First-principles data

monoclinic Ba8MgAu2 in C2/m / r²SCAN / worst-axis resistivity scaling figure of merit ρ_0 × λ 43.9 ×10⁻¹⁶ Ω m²
cubic CuPt4Se8 in F-43m / r²SCAN / shear elastic modulus 28.6 GPa / E-modulus 75.1 GPa / Poisson's ratio (μ) 0.31 / crystal density 8.58 g cm⁻³ / bulk modulus B 66.6 GPa / universal anisotropy index A^U 0.33
monoclinic Y2VMoSi2C in Cm / r²SCAN / number of 4d electrons per yttrium atom in filled states 2.1 / number of 3d electrons per vanadium atom in filled states 3.9 / vanadium 3d band centre (filled states only, Fermi level at zero) -1.79 eV / number of 4d electrons per molybdenum atom in filled states 5.3 / molybdenum 4d band centre (filled states only, Fermi level at zero) -2.43 eV / number of 3p electrons per silicon atom in filled states 3.0
tetragonal Y4ScAg in P4/mmm / r²SCAN / 4d-projected local density of states at the Fermi level per eV per yttrium atom 0.92 / 3d-projected local density of states at the Fermi level per eV per scandium atom 0.98 / 4d-projected local density of states at the Fermi level per eV per silver atom 0.049
tetragonal potassium azide / r²SCAN / second-order elastic constant C11 50.5 GPa / second-order elastic constant C12 19.0 GPa / second-order elastic constant C13 12.9 GPa / second-order elastic constant C33 34.4 GPa / second-order elastic constant C44 10.9 GPa / second-order elastic constant C66 20.2 GPa; vs experiment: C13 11.7 GPa (ultrasonic), C33 32.3 GPa (ultrasonic), C44 8.8 GPa (ultrasonic)
triclinic C8H18Cl2N2PtS2 in P-1 / r2SCAN+rVV10 / Bader partial charge averaged over N sites -1.22 e / Bader partial charge averaged over H sites 0.10 e / Bader partial charge averaged over Pt sites 0.72 e / Bader partial charge averaged over C sites 0.10 e / Bader partial charge averaged over S sites 0.14 e / Bader partial charge averaged over Cl sites -0.57 e
Y2Pd5Cu5 in Pmmm / r²SCAN / average Bader volume of Y 15.3 Å³ / average Bader volume of Pd 18.3 Å³ / average Bader volume of Cu 14.1 Å³
LaTiPt2Cu in I-4m2 / r²SCAN / heat of formation -0.81 eV per atom